LiMgN (lithium magnesium nitride) in P4$_2$/mmc, tetragonal, (1 0 1) surface plane, 11.5 Å film; r2SCAN+rVV10; ionization potential (IP) 3.36 eV
beta-MgCl2 in P-3m1; rev-vdW-DF2; lattice constant a 3.630 Å; cell length c 5.801 Å; vs measured: a = 3.641, c = 5.927 Å (diffraction)
KF, (001) film, about 14 Å thick; r2SCAN; ionization potential (IP) 6.34 eV
ZnAg3 in P63/mmc, (0001) surface, 11.6 Å film; r2SCAN; WF 4.64 eV
L12 FeNi3 in Pm-3m; PBEsol (remark: doubtful: the cell and its end members may not have kept one structure); ΔE$_{mix}$ vs. Fm-3m Fe and Fm-3m Ni -111.2 meV atom⁻¹
rutile vanadium dioxide, (1 0 0) surface plane, 6.9 Å film; PET-OMat-S (machine-learned potential); surface energy γ 1.04 J/m2
C40 chromium disilicide; PBEsol; formation energy -0.47 eV per atom; vs measured: formation enthalpy = -77.3 kJ/mol (298 K)
InScZnO$_4$ in R3m, rhombohedral, neutral Zn vacancy, 28-atom cell; PBEsol (remark: doubtful); total spin magnetic moment of the cell 2 μB
ordered Cd$_{0.5}$Zn$_{0.5}$Se in P3m1, trigonal, (11-20) surface plane, 8.2 Å film; HSE06@PBE; ionization potential (IP) 6.44 eV
Ge2SiN4 in P21/m, neutral Si-on-Ge antisite (site 2 of 2), 28-atom cell, from the pure elements; SevenNet-0 (machine-learned potential); E$_f$ -2.37 eV
GaAl2As3 in Imm2, (010) surface, 6.1 Å film; HSE06@PBE; EA 4.60 eV
Pb2GeSi5 in Cmm2, Al substituting for Pb, 25% Al; r2SCAN+rVV10; density of states within about 0.4 eV of the Fermi energy 0.186 states/eV per atom
Ge3C5 in P-43m; PBE; m$_h$* (harmonic average over directions) 0.513 mₑ; VRH shear modulus G 176.4 GPa; Hill Young's modulus E$_H$ 411.5 GPa; maximum zone-centre vibrational frequency of the computational cell 814.2 1/cm; ΔE$_{mix}$ vs. Fd-3m C and Fd-3m Ge 681.2 meV atom⁻¹; Poisson's ratio (Voigt–Reuss–Hill average) 0.167
ordered Zr$_{0.5}$Ti$_{0.5}$C in R-3m, rhombohedral, Na-on-Zr substitution, 1 in 7; PBE; density of states within about 0.4 eV of the Fermi energy 0.288 states/eV per atom
SnPtS$_2$Se$_2$ in P3m1, trigonal, neutral Pt antisite on the S site (next to 3 Sn), 24-atom cell, from the pure elements; LDA (remark: doubtful: it includes the strain energy of another functional's geometry); E$_f$ 1.58 eV
Fe4Ni in C2/m; PBE; lattice constant a 11.75 Å; unit-cell parameter b 4.033 Å; cell length c 2.468 Å; D$_{calc}$ 8.085 g cm⁻³; mean nearest-neighbor separation 2.455 Å; conventional unit cell angle β 97.85 °
ordered W$_{0.4}$Mo$_{0.6}$ in C2/m, monoclinic, (1 0 0) surface plane, 12.8 Å film; PBEsol; surface energy γ 3.42 J/m2
CaMg4Hf in P-6m2, Y substituting for Ca, 25% Y; PBE; density of states within about 0.4 eV of the Fermi energy 1.008 states/eV per atom
NbWS$_2$Se$_2$ in P-6m2, hexagonal, Br-on-Se substitution, 12.5% Br; PBE+D3(BJ) (remark: doubtful); density of states within about 0.4 eV of the Fermi energy 0.297 states/eV per atom
TiBe$_3$ in Immm, orthorhombic; PBE; density of states within about 0.4 eV of the Fermi energy 0.499 states/eV per atom; maximum zone-centre vibrational frequency of the computational cell 599.1 1/cm; Drude plasma energy ħω_p averaged over directions 5.089 eV; orientationally averaged ρλ figure of merit 8.748 10⁻¹⁶ Ω m²; ΔE$_{mix}$ vs. P63/mmc Be and P63/mmc Ti 158.5 meV atom⁻¹
IrNiGeSi in Pmc21, (010) surface, 17.8 Å film; rev-vdW-DF2; WF 5.05 eV
LuReNiAl in F-43m, cubic, neutral Al vacancy, 32-atom cell, from the pure elements; PET-OMat-S (machine-learned potential); E$_f$ 4.58 eV
CuPt-ordered GaAlAs2 in R3m, (11-20) surface, 4.1 Å film; LDA; calculated energy gap 1.67 eV
TcNi3 in Pm-3m; MACE-MPA-0 (machine-learned potential); atomic volume 12.0 Å³ per atom